- LiSbO3 (R-3): PBE lattice constant a 5.274 Å, c-axis length 14.78 Å, theoretical density 4.946 g/cm^3, mean nearest-neighbour (NN) spacing 2.020 Å, minimum first-shell coordination distance d_min of O 2.008 Å, d_max from O to its first coordination shell 2.066 Å [experimental value: c = 14.57 Å (powder)]
- LuPtGa2 (P4/mmm): vdW-DF-cx calculated band gap 0.00 eV
- Ge2ZrTiO8 (Pmm2): PBEsol volume per atom 11.1 Å^3/atom
- Sr2RuNbO6 (P4/mmm): r2SCAN (remark: doubtful: it includes the strain energy of another functional's geometry) E_form -2.63 eV per atom